Computed values

Calculations on HfZrN (P3m1) with anisotropic Eliashberg theory in PBEsol yield a Tc obtained by solving the anisotropic Eliashberg equations of 5.9 K.
Calculations on Li2HgIn (Fm-3m) with anisotropic Eliashberg theory in PBEsol yield a Tc obtained by solving the anisotropic Eliashberg equations of 1.6 K.
With anisotropic Eliashberg theory in PBEsol, we obtain for PdAsH (Imma) a Tc obtained by solving the anisotropic Eliashberg equations of 11.3 K.
With anisotropic Eliashberg theory in PBEsol, we obtain for Y5GaAl2Si7 (P-6m2) a Tc obtained by solving the anisotropic Eliashberg equations of 3.4 K.
Calculations on Ra4AuHg2Tl (R-3m) with anisotropic Eliashberg theory in PBEsol yield a Tc obtained by solving the anisotropic Eliashberg equations of 0.4 K.
With anisotropic Eliashberg theory in PBEsol, we obtain for ZrRe2 (P63/mmc) a Tc obtained by solving the anisotropic Eliashberg equations of 7.9 K. Measurements on ZrRe2 (P63/mmc) find a superconducting temperature of 6.8 K (Laves).
Calculations on LaRuGe (P4/nmm) with anisotropic Eliashberg theory in PBEsol yield a Tc obtained by solving the anisotropic Eliashberg equations of 0.9 K.
Calculations on Ni3In2Se2 (R-3m) with anisotropic Eliashberg theory in PBEsol yield a Tc obtained by solving the anisotropic Eliashberg equations of 0.0 K.
With anisotropic Eliashberg theory in PBEsol, we obtain for NaSrAu4 (Imm2) a Tc obtained by solving the anisotropic Eliashberg equations of 0.0 K.
With anisotropic Eliashberg theory in PBEsol, we obtain for La5Mg (R32) a Tc obtained by solving the anisotropic Eliashberg equations of 5.6 K.
Calculations on CuS (F-43m) with anisotropic Eliashberg theory in PBEsol yield a Tc obtained by solving the anisotropic Eliashberg equations of 1.6 K. Measurements on CuS (CuS type (hexagonal), P63/mmc) find a superconducting temperature of 1.62 K.
With anisotropic Eliashberg theory in PBEsol, we obtain for RhPdPbSb (P3m1) a Tc obtained by solving the anisotropic Eliashberg equations of 1.0 K.
With anisotropic Eliashberg theory in PBEsol, we obtain for Nb4W (Fmmm) a Tc obtained by solving the anisotropic Eliashberg equations of 7.7 K.
Calculations on CeRuRh (Imma) with anisotropic Eliashberg theory in PBEsol yield a Tc obtained by solving the anisotropic Eliashberg equations of 1.4 K.
Calculations on Ca2InN (Cmcm) with anisotropic Eliashberg theory in PBEsol yield a Tc obtained by solving the anisotropic Eliashberg equations of 2.6 K. In experiments on it, the superconducting temperature is 0.6 K (from the heat capacity's jump, on a polycrystal).
Calculations on PtTl2 (I4/mcm) with anisotropic Eliashberg theory in PBEsol yield a Tc obtained by solving the anisotropic Eliashberg equations of 1.2 K. Experimentally, it has a superconducting temperature of 1.58 K (C16).
Calculations on Li2CuAl (R-3m) with anisotropic Eliashberg theory in PBEsol yield a Tc obtained by solving the anisotropic Eliashberg equations of 0.0 K.
With anisotropic Eliashberg theory in PBEsol, we obtain for HfTiBe2 (Fm-3m) a Tc obtained by solving the anisotropic Eliashberg equations of 0.0 K.
With anisotropic Eliashberg theory in PBEsol, we obtain for PdPtAuH (I4mm) a Tc obtained by solving the anisotropic Eliashberg equations of 0.0 K.
With anisotropic Eliashberg theory in PBEsol, we obtain for RaAcIrPt (P3m1) a Tc obtained by solving the anisotropic Eliashberg equations of 0.0 K.
Calculations on Ca2GaSn (Amm2) with anisotropic Eliashberg theory in PBEsol yield a Tc obtained by solving the anisotropic Eliashberg equations of 0.0 K.
Calculations on PdAg3 (I4/mmm) with anisotropic Eliashberg theory in PBEsol yield a Tc obtained by solving the anisotropic Eliashberg equations of 0.0 K.
Calculations on Ba2AgAu (Amm2) with anisotropic Eliashberg theory in PBEsol yield a Tc obtained by solving the anisotropic Eliashberg equations of 0.0 K.
With anisotropic Eliashberg theory in PBEsol, we obtain for IrHg4 (Im-3m) a Tc obtained by solving the anisotropic Eliashberg equations of 0.9 K.
With anisotropic Eliashberg theory in PBEsol, we obtain for ThAsS (P4/nmm) a Tc obtained by solving the anisotropic Eliashberg equations of 0.4 K.
Calculations on Sr2Cd (I4/mmm) with anisotropic Eliashberg theory in PBEsol yield a Tc obtained by solving the anisotropic Eliashberg equations of 0.0 K.
Calculations on La (R-3m) with anisotropic Eliashberg theory in PBEsol yield a Tc obtained by solving the anisotropic Eliashberg equations of 8.2 K. Experimentally, La (α, close-packed hexagonal, P63/mmc) has a superconducting temperature of 5.1 K.
With anisotropic Eliashberg theory in PBEsol, we obtain for LaIrAs (I41md) a Tc obtained by solving the anisotropic Eliashberg equations of 4.6 K. In experiments on it, the superconducting temperature is 3.1 K.
With anisotropic Eliashberg theory in PBEsol, we obtain for CaLa3P2Se2 (R-3m) a Tc obtained by solving the anisotropic Eliashberg equations of 0.0 K.
With anisotropic Eliashberg theory in PBEsol, we obtain for pyrite CuS2 a Tc obtained by solving the anisotropic Eliashberg equations of 1.5 K. Experimentally, it has a superconducting temperature of 1.56 K.
Calculations on LuHfAu4 (P4/mmm) with anisotropic Eliashberg theory in PBEsol yield a Tc obtained by solving the anisotropic Eliashberg equations of 0.0 K.
With anisotropic Eliashberg theory in PBEsol, we obtain for Zr6IrBi2 (P-62m) a Tc obtained by solving the anisotropic Eliashberg equations of 0.6 K.